* MgSiN$_2$ (magnesium silicon nitride) [I$\bar{4}$2d, tetragonal], in the CdSiN$_2$ lattice: DFT (PBEsol) (remark: without LO-TO splitting) highest optical phonon frequency at Γ 790 cm⁻¹ [experiment: unstrained MgSiN2 (wurtzite-derived orthorhombic, Pna21): highest zone-centre phonon = 1026 cm⁻¹ (powder, Raman)]
* AlB3N3As [R3m]: MACE-MPA-0 (machine-learned potential) (remark: without LO-TO splitting) highest optical phonon frequency at Γ 1090 cm⁻¹
* In$_3$GaSeS$_3$ [Pm, monoclinic], biaxially strained by -2% in the (001) plane: HSE06 hybrid DFT min. optical phonon freq. at Γ (imag. as negative) 44.22 cm⁻¹
* MoNb [Fd-3m]: PET-OMAD-S (machine-learned potential) mean atomic volume 16.3 Å³ per atom
* Zn-Al compound Zn$_3$Al [R$\bar{3}$m, rhombohedral]: r²SCAN+SOC calculated E$_g$ 0.00 eV
* Hf3N4 [R-3m]: DFT-LDA calculated E$_g$ 1.00 eV [experiment: Hf3N4 (I-43d): band gap = 2.05 eV (soft X-ray absorption and emission spectroscopy)]
* Ag2CuRu [I-4m2]: HSE06 hybrid DFT DOS near E$_F$ (about ±0.2 eV) 0.352 states/eV per atom, spin polarization near E$_F$ -44.83 %, largest atomic spin magnetic moment 2.081 μ_B
* thortveitite-type scandium digermanate [C2/m, monoclinic], biaxially strained by -3% in the (100) plane: DFT (PBEsol) calculated minimum direct band gap 4.387 eV
* Fe2Pd7 [Fmmm]: MACE-MPA-0 (machine-learned potential) mean atomic volume 14.8 Å³ per atom
* yttrium gallium aluminum nitride (YGaAl$_3$N$_5$) [Imm2, orthorhombic], biaxially strained by +0.5% in the (100) plane: r2SCAN meta-GGA a-axis lattice constant 3.220 Å, unit-cell parameter b 3.245 Å, c lattice constant 23.03 Å, ρ 4.273 g/cm^3, average nearest-neighbor distance 1.955 Å, shortest Y–neighbor distance in the first coordination shell 2.209 Å
* strontium lead phosphide (SrPbP) [P4/nmm, tetragonal], at a pressure of 4.5 GPa: r2SCAN meta-GGA a-axis lattice constant 4.310 Å, c lattice constant 8.912 Å, ρ 6.535 g/cm^3, average nearest-neighbor distance 2.660 Å, shortest Pb–neighbor distance in the first coordination shell 2.511 Å, longest Pb bond length in the first coordination shell 2.511 Å
* ScAlPAs [Cm, monoclinic]: PET-OMat-S (machine-learned potential) min. optical phonon freq. at Γ (imag. as negative) 46.81 cm⁻¹
* MgZnSeS [P1]: r2SCAN meta-GGA a-axis lattice constant 3.848 Å, unit-cell parameter b 6.233 Å, c lattice constant 7.643 Å, ρ 3.747 g/cm^3, average nearest-neighbor distance 2.402 Å, shortest S–neighbor distance in the first coordination shell 2.316 Å
* Mo-Ni compound MoNi$_2$ [Fd$\bar{3}$m, cubic]: DFT-LDA heat of formation -0.04 eV per atom
* Hg$_4$CdSeTe$_4$ [R3m, rhombohedral]: N12 mean atomic volume 34.1 Å³ per atom
* CaMg2NSb [P4/mmm]: DFT (PBEsol) Voigt–Reuss–Hill shear modulus 58.78 GPa, E$_{Hill}$ 139.2 GPa, elastic stiffness coefficient c$_{11}$ 138.1 GPa, elastic stiffness coefficient c$_{12}$ 61.55 GPa, elastic stiffness coefficient c$_{13}$ 28.67 GPa, elastic stiffness coefficient c$_{33}$ 148.7 GPa
* Mg$_4$Sn$_3$GeSb$_8$ [P1, triclinic]: DFT (PBEsol) effective mass of electrons 0.05 m_0
* bromellite (beryllium monoxide), uniaxially strained by -1.5% along [0001]: DFT (PBEsol) calculated minimum direct band gap 7.504 eV [experiment: unstrained BeO (wurtzite, P63mc): band gap = 10.6 eV]
* Y-Rh-Au compound YRhAu$_2$ [I4/mmm, tetragonal]: rev-vdW-DF2 (remark: doubtful: it includes the strain energy of another functional's geometry) heat of formation -0.68 eV per atom
* Ti-Ir-Rh-Al compound TiIrRhAl$_6$ [P4mm, tetragonal]: r2SCAN meta-GGA heat of formation -0.51 eV per atom
* yttrium silver telluride (YAgTe$_2$) [P3m1, trigonal]: r2SCAN meta-GGA min. optical phonon freq. at Γ (imag. as negative) 54.98 cm⁻¹, lattice thermal conductivity κ$_L$ along c at 300 K 0.724 W m⁻¹ K⁻¹
* Ge$_3$S$_4$Se$_2$ [P3m1, trigonal]: SOGGA11 (remark: doubtful: it includes the strain energy of another functional's geometry) heat of formation -0.08 eV per atom
* ZnSiN$_2$ (zinc silicon nitride) [R$\bar{3}$m, rhombohedral]: DFT (PBEsol) (remark: doubtful) heat of formation -0.52 eV per atom
* YScAlN3 [P3m1], +0.8% uniaxial strain along [1-100]: PET-OMAD-S (machine-learned potential) mean phonon thermal conductivity κ$_{ph}$ at a temperature of 300 K 7.505 W m⁻¹ K⁻¹, lattice thermal conductivity perpendicular to the c axis at 300 K 7.900 W m⁻¹ K⁻¹, lattice thermal conductivity κ$_L$ along c at 300 K 6.714 W m⁻¹ K⁻¹, average lattice thermal conductivity of the isotopically pure crystal at 300 K 7.506 W m⁻¹ K⁻¹